hafnium titanium vanadium oxide (HfTi$_2$VO$_8$) (No. 6), +0.8% uniaxial strain along [100]
functional: PET-OMat-S+D3(BJ) (machine-learned potential)
atomic volume: 11.0 A^3/atom

vanadium lead germanide (V$_6$PbGe) (No. 187)
functional: PET-OMAD-S (machine-learned potential)
C11: -19.97 GPa
C12: 386.4 GPa
C13: 108.9 GPa
C33: 297.0 GPa
C44: -19.58 GPa

elpasolite (K$_2$NaAlF$_6$), -0.75% biaxial strain in the (111) plane
functional: DFT-PBEsol
ΔE vs. the undeformed cell: 0.453 meV atom⁻¹
direction-averaged in-plane stress σ$_{ip}$ (positive for tension): -0.711 GPa

wurtzite CdSe (No. 186)
functional: SevenNet-l3i5 (machine-learned potential)
C44: 11.62 GPa
polycrystalline Poisson's ratio ν (Hill average): 0.366
aggregate compressional wave velocity V$_P$: 3.429 km/s
transverse wave speed c$_T$ in a polycrystalline solid: 1.578 km/s
θ$_D$ from elastic constants: 170.4 K
observed: C44 13.2 GPa, Poisson's ratio 0.37, longitudinal speed of sound 3.68 km/s (polycrystal, 295 K, ultrasonic pulse-echo), transverse speed of sound 1.54 km/s (single crystal, 300 K, piezoelectrically active shear mode), Debye temperature 180 K

wurtzite LiF, -1% biaxial strain in the (0001) plane
functional: DFT-PBEsol
remark: without LO-TO splitting
ω$_{max}$(Γ): 546 cm^-1
observed: unstrained LiF (Fm-3m): highest zone-centre phonon 305.2 cm⁻¹

Ag2 As2 Hg1 Mg1 S6 (No. 1)
functional: DFT-r2SCAN
electron effective mass: 0.53 m_0

B33 HfNi
functional: PET-MAD-S 1.6 (machine-learned potential)
atomic volume: 16.0 A^3/atom

ordered W$_{0.5}$Mo$_{0.5}$Ru$_3$ (No. 187), +2% biaxial strain in the (0001) plane
functional: DFT-PBEsol
unit-cell edge length a: 5.548 angstrom
lattice constant c: 4.262 angstrom
D$_{calc}$: 12.95 g/cc
mean nearest-neighbour (NN) spacing: 2.664 angstrom
minimum first-shell distance around W: 2.667 angstrom
maximum first-shell bond length around tungsten: 2.774 angstrom

calcium magnesium zinc arsenide (CaMgZn$_4$As$_4$) (No. 10), +1.5% shear strain between [100] and [010]
functional: DFT-HSE06
calculated lowest direct bandgap: 0.917 eV

orthorhombic InS, at 2 GPa
functional: DFT-PBEsol
ε$_s$: 23.9

Ruddlesden-Popper Sr$_2$SnO$_4$ (No. 139), +0.75% biaxial strain in the (001) plane
functional: rigid-ion Morse (force field)
atomic volume: 15.2 A^3/atom

lead titanium hafnium oxide (PbTi$_2$HfO$_6$) (No. 155)
functional: DFT-PBE
atomic volume: 12.1 A^3/atom

barium zirconium tin oxide (Ba$_2$ZrSnO$_6$) (No. 225)
functional: optB88-vdW
electron effective mass: 0.45 m_0

ordered NiS$_{0.5}$Se$_{0.5}$ (No. 99)
functional: PET-OMat-S (machine-learned potential)
remark: doubtful: it includes the strain energy of another functional's geometry
ΔH$_f$: -0.25 eV per atom

Ge6 Se1 Sn1 Te6 (No. 8)
functional: HSE06@PBE
calculated energy band gap: 0.61 eV

alpha-Pt$_2$Si
functional: DFT (LDA)
atomic volume: 15.0 A^3/atom
observed: volume 15.49 Å³/atom (diffraction)